monoclinic NbLaBa2O6 in #12, uniaxially strained by +2% along [010] | r2SCAN+D3(BJ) (remark: without LO-TO splitting) | highest-frequency Γ mode without LO–TO splitting: 765 cm^-1
wurtzite beryllia, uniaxially strained by +1% along [11-20] | DFT-PBEsol | cell volume per atom: 6.9 Å3/atom [experiment: unstrained BeO (P63mc): volume = 6.90 Å³/atom (diffraction)]
BaPdZn3 in I4mm | DFT-HSE06 | calculated energy band gap: 0.00 eV
Mg4Mn4Si3Ge in I4mm | DFT-r2SCAN (remark: not the ground state) | net spin moment: 0.83 μB/atom
tetragonal Al2CuPt in #139 | DFT-r2SCAN | (ρλ)_ab: 10.79 10⁻¹⁶ Ω m² | (ρλ)_c: 10.56 10⁻¹⁶ Ω m²
rhombohedral Ga3AlMg2O8 in #166, [11-20], [1-100] shear strain component = +1.5% | r2SCAN+D4 | calculated lowest direct bandgap: 4.339 eV
cubic CdPt4Ba in #216, ε_biax = +2% in the (001) plane | DFT (LDA) (remark: without LO-TO splitting) | highest-frequency Γ mode without LO–TO splitting: 210 cm^-1
cubic GaSb (gallium antimonide) in #225 | DFT (LDA) | cell volume per atom: 22.5 Å3/atom